DFT results

KVN2 in I-42d by HSE06 -> calculated band gap 1.64 eV
BaCuFeSe3 in C2/m by r²SCAN -> calculated band gap 0.98 eV
RbCaCl2F in P4/mmm by HSE06 -> calculated band gap 6.78 eV
KAlTiO4 in P31c by HSE06 -> calculated band gap 5.97 eV
Ca3MgSe4 in P4/mmm by HSE06 -> calculated band gap 2.95 eV
Ca2ScIrO6 in C2/m by r²SCAN -> calculated band gap 0.00 eV
RuIrZn2 in Fm-3m by r²SCAN -> calculated band gap 0.00 eV
InSiI5 in C2/c by r2SCAN+rVV10 -> calculated band gap 2.68 eV
ZrNiSn in P63/mmc by r²SCAN -> calculated band gap 0.00 eV [experiment: ZrNiSn (half-Heusler, F-43m): band gap = 0.45 eV (single crystal, optical reflectivity with Kramers-Kronig analysis)]
NaBaBi in F-43m by HSE06 -> calculated band gap 1.23 eV
Li7Ca4Bi5 in I-4 by HSE06 -> calculated band gap 1.66 eV
TlMo2F7 in Fm-3m by HSE06 -> calculated band gap 2.96 eV
NaNO in C2/m by HSE06 -> calculated band gap 4.06 eV
Sr2HfZrO6 in I4/m by HSE06 -> calculated band gap 5.44 eV
SrAlPbH in R-3m by r2SCANh -> calculated band gap 0.51 eV
LiMg2MnO4 in C2/m by PBE -> calculated band gap 0.00 eV